Formula, Space group, Case, experiment, Method, Remark, Result
TiSnO2, R-3m, -, -, r2SCAN+U+rVV10, -, maximum atomic magnetic moment μ_max 0.32 μB; magnetization 0.08 T; unsigned degree of spin polarisation at E_F 83 %; energy of the lowest non-ferromagnetic order relative to the ferromagnetic state 6 meV per magnetic atom
Cd4Hg3Te6I2, "Cm, monoclinic", -, -, r2SCAN+rVV10, -, G-modulus 10 GPa; elastic modulus 26 GPa
Mn2O3 (dimanganese trioxide), "C2/c, monoclinic", -, "Mn2O3 (Pbca): ordered moment = 3.1 μB (for Mn, 2 K, neutron powder diffraction)", r2SCAN+U, -, maximum atomic magnetic moment μ_max 3.29 μB; magnetization 0.00 T; energy of the lowest non-ferromagnetic order relative to the ferromagnetic state -24.2 meV per magnetic atom
BiIn2BaSb, "Pnma, orthorhombic", -, -, r2SCAN+rVV10, -, mean atomic volume 34.0 Å³ per atom
Mn2SiO5, "C2/c, monoclinic", -, -, r²SCAN, -, maximum atomic magnetic moment μ_max 3.23 μB; magnetization 0.00 T; energy of the lowest non-ferromagnetic order relative to the ferromagnetic state -71 meV per magnetic atom
AlGaZnAs2S, "P3m1, trigonal", (11-20) facet, -, r²SCAN, -, E_vac − E_VBM 5.51 eV
Th2Fe3Si4, Cmcm, -, -, r²SCAN, -, G-modulus 87 GPa; elastic modulus 208 GPa
GaMnSi, "Fdd2, orthorhombic", -, -, r²SCAN, -, mean atomic volume 12.8 Å³ per atom
SnHgMn2, "C2/m, monoclinic", -, -, HSE06, -, calculated bandgap 0.00 eV
IrHfAg2O5, "Pmn21, orthorhombic", -, -, r²SCAN, -, crystal density 9.50 g/cm³; formation energy ΔE_cp relative to the most competing phases 57 meV atom⁻¹; atomization energy per atom 5.29 eV/atom; total DOS at the Fermi energy 0.08 per eV per atom
AuZn2Bi, P-3m1, -, -, r2SCAN+rVV10, -, magnetic moment per atom 0.00 μ_B/atom
Al2Mn3Th, "P6/mmm, hexagonal", -, -, r²SCAN, -, B_0 76 GPa
Al(H2PO4)3, R3c, -, -, HSE06, -, calculated bandgap 7.58 eV
Cs12P4O3Se5S8, "P1, triclinic", (11-1) facet, -, r²SCAN, perhaps lowered by a distortion, surface energy σ 0.17 J m-2
Rb3SeS2, Pbam, -, -, HSE06, -, calculated minimum vertical gap between the valence and conduction bands 2.48 eV; calculated electronic band gap E_g with SOC included 2.40 eV
Ga3Co4, "I4/mmm, tetragonal", "double counting: fixed, bands: pbesol, kelvin: 600", -, PBEsol+DMFT at 600 K with a fixed double counting, -, "percentage of magnetic-ion-derived states at the poorer edge of the DMFT gap E_g, reported as 0 if E_g is zero or set by a wide band 0.00 %"
YZrCo4, F-43m, "double counting: fixed, bands: pbesol, kelvin: 600", -, PBEsol+DMFT at 600 K with a fixed double counting, -, "percentage of magnetic-ion-derived states at the poorer edge of the DMFT gap E_g, reported as 0 if E_g is zero or set by a wide band 0.00 %"
Sr2RhO5, P212121, -, -, r²SCAN, -, calculated bandgap 0.58 eV
ScNi3Ca4Na2O12, "C2, monoclinic", -, -, r²SCAN, -, calculated minimum vertical gap between the valence and conduction bands 0.90 eV
U3N5, "C2/c, monoclinic", -, -, r²SCAN, -, heat of formation -1.60 eV/atom
Ba2MnAuTe2F3, C2/m, -, -, HSE06, -, calculated bandgap 1.90 eV
Ca2HfOS3, Pnnm, no spin, -, r²SCAN, -, mean atomic volume 22.1 Å³ per atom
Hf3S5, I41/a, -, -, r2SCAN+rVV10, -, crystal density 7.05 g/cm³; formation energy ΔE_cp relative to the most competing phases 11 meV atom⁻¹; atomization energy per atom 6.22 eV/atom; total DOS at the Fermi energy 0.39 per eV per atom
TiSeF8, P21, -, -, r2SCAN+rVV10, -, crystal density 3.28 g/cm³; formation energy ΔE_cp relative to the most competing phases -1 meV atom⁻¹; atomization energy per atom 4.22 eV/atom
KNaOs2O6, Fm-3m, -, -, "a learned potential, on a structure that the potential relaxed and DFT didn't", -, "MLIP-relaxed volume (no DFT relaxation) 11.40 Å³ per atom; E_f (MLIP energy and geometry, not DFT-relaxed) -1.303 eV/atom; energy relative to competing phases from a machine-learning potential, on a geometry optimized with the potential but not with DFT 68 meV atom⁻¹"
BeCo2Ti, "P4/mmm, tetragonal", -, -, r²SCAN, -, heat of formation -0.30 eV/atom
Cd5K, "P6/mmm, hexagonal", -, -, "the learned potential PET-MAD, at its own relaxed structure and not DFT's", -, MLIP-relaxed volume 25.59 Å³ per atom; ML-potential energy of formation for structures optimised with the same potential -0.110 eV/atom; energy relative to competing phases from a machine-learning potential at its own optimized geometries 12 meV atom⁻¹
SnMo2O7, P21/c, -, -, r2SCAN+rVV10, -, crystal density 5.98 g/cm³; formation energy ΔE_cp relative to the most competing phases 25 meV atom⁻¹; atomization energy per atom 5.59 eV/atom; total DOS at the Fermi energy 0.21 per eV per atom
Sn2BaAsN, "Pc, monoclinic", -, -, r²SCAN, -, heat of formation -0.42 eV/atom
Cs4PtN6, "I-42d, tetragonal", -, -, r2SCAN+rVV10, -, crystal density 4.63 g/cm³; formation energy ΔE_cp relative to the most competing phases 100 meV atom⁻¹; atomization energy per atom 3.65 eV/atom
Ti3C, "R-3, rhombohedral", -, -, r²SCAN, -, crystal density 4.45 g/cm³; formation energy ΔE_cp relative to the most competing phases 97 meV atom⁻¹; atomization energy per atom 5.88 eV/atom; total DOS at the Fermi energy 0.99 per eV per atom
ZnLa2SrO5, "P4/ncc, tetragonal", -, -, "a learned potential, harmonic, on a structure that the potential relaxed and DFT didn't", -, "lowest Γ-point optical phonon frequency from a machine-learned potential (negative if imaginary) 49 1/cm; highest zone-centre mode wavenumber from an ML force field neglecting LO/TO splitting 677 1/cm; lowest phonon frequency at cell-doubling wavevectors from a machine-learning potential (negative if imaginary) 36 1/cm; MLIP minimum phonon frequency ω_min (negative if imaginary, otherwise 0) 0 1/cm; MLIP maximum phonon frequency 677 1/cm; average phonon frequency from a machine-learning interatomic potential 262 1/cm"